Simulation summary

CoF6K2Ni (P4/mmm) (+0.5% biaxial strain in the (001) plane) was studied in PBEsol (remark: doubtful: the run may have ended in a false, metastable or unconverged electronic or spin state), where its total magnetic moment per atom equals 0.34 μ_B/atom.

CdHgS8Tm4 (F-43m) was studied in TPSS, where its total magnetic moment per atom equals 0.57 μ_B/atom.

S2Se2TaW (Pm) was studied in r2SCAN, where its density of states N(E) averaged over approximately EF ± 0.4 eV equals 0.377 states/eV per atom.

Zr2SiN4 (R3m) was studied in SevenNet-0 (machine-learned potential) (remark: without LO-TO splitting), where its ω_max(Γ) equals 833 cm⁻¹.

WP (P63mc) was studied in PBE, where its mass density equals 10.87 g/cm3, its average nearest-neighbor distance ⟨dNN⟩ equals 2.401 angstrom, its lattice parameter along the a axis equals 3.047 angstrom, its unit-cell parameter c equals 8.166 angstrom and its average distance from the P site to its 4 nearest neighbors equals 2.413 angstrom. Measurements on WP (MnP-type, Pnma) find a density of 12.3 g/cm³.

Within optB88-vdW, As3Sn4 (R-3m) (+1.2% uniaxial strain along [1-100]) (remark: doubtful) is found to have a density of states N(E) averaged over approximately EF ± 0.2 eV of 0.369 states/eV per atom.

Li2O6SbTa (R3) (at 6 GPa) was studied in vdW-DF-cx, where its computed bandgap energy equals 2.84 eV.

CO2 (P6222) was studied in vdW-DF-cx, where its computed minimum direct band gap equals 6.471 eV.

CsCl-type RuSi (-1% uniaxial strain along [110]) was studied in PBE (remark: doubtful), where its density of states N(E) averaged over approximately EF ± 0.2 eV equals 0.136 states/eV per atom.

AgAs2 (I4/mcm) was studied in r2SCAN, where its density of states N(E) averaged over approximately EF ± 0.2 eV equals 0.357 states/eV per atom.

Within HSE06@PBE, O3Y2 (Pbcn) is found to have a computed minimum direct band gap of 6.169 eV. As measured, O3Y2 (bixbyite, Ia-3) has a band gap of 5.5 eV.

AgAl2Cu (Cm) was studied in PBE, where its V/N equals 15.4 Å³/atom.

NbWAl10 (P312) (-0.75% biaxial strain in the (0001) plane) was studied in LDA (remark: doubtful), where its density of states N(E) averaged over approximately EF ± 0.4 eV equals 0.301 states/eV per atom.

Within MACE-MPA-0 (machine-learned potential), Al2GaN4Sc (Cm) (+1.6% biaxial strain in the (010) plane) is found to have a total energy per atom referenced to zero strain of 5.750 meV atom⁻¹ and a mean in-plane normal stress in the tension-positive convention of 4.841 GPa.

Within SevenNet-l3i5 (machine-learned potential), Nb2O6PbSr (P4/mmm) (+3% biaxial strain in the (001) plane) is found to have a total energy per atom referenced to zero strain of 25.71 meV atom⁻¹ and a mean in-plane normal stress in the tension-positive convention of 9.513 GPa.

Within r2SCAN, BInP2 (R3m) (remark: without LO-TO splitting) is found to have an ω_max(Γ) of 731 cm⁻¹.

Within non-SCC DFTB (tight binding), O2Si (P213) is found to have a V/N of 14.1 Å³/atom. In the lab, it shows a volume of 15.29 Å³/atom (diffraction).

Co4GeSi3 (R3) (+1.5% uniaxial strain along [0001]) was studied in MACE-MPA-0 (machine-learned potential) (remark: without LO-TO splitting), where its ω_max(Γ) equals 399 cm⁻¹.

Within PBE, CdMn3Te4 (P-3m1) (at 6 GPa) is found to have a density of states N(E) averaged over approximately EF ± 0.2 eV of 0.413 states/eV per atom, a spin polarization ratio near the Fermi energy of 16.03 % and a maximum local spin moment of 3.769 μB.

Within PBE+D3(BJ)-ATM, Pt2SnTe6 (P-3m1) (-2% uniaxial strain along [1-100]) is found to have a density of states N(E) averaged over approximately EF ± 0.2 eV of 0.473 states/eV per atom, a total energy per atom referenced to zero strain of 2.427 meV atom⁻¹ and a longitudinal stress in uniaxial tension (+) or compression (−) of -1.417 GPa.

BaCoLa2O5 (P4/mbm) was studied in PBE+U, where its lattice parameter along the a axis equals 6.869 angstrom and its unit-cell parameter c equals 5.982 angstrom.

Within PBEsol, BiCuTe2 (P3m1) is found to have a computed bandgap energy of 0.00 eV.

A two-dimensional crystal of O6ReW was studied in r2SCAN+rVV10 (remark: doubtful), where its workfunction equals 6.81 eV.

Within PBEsol, In8GeSiO16 (P-1) (at 4 GPa) (remark: doubtful) is found to have a direction-averaged hole mass mh (harmonic mean) of 4.941 mₑ.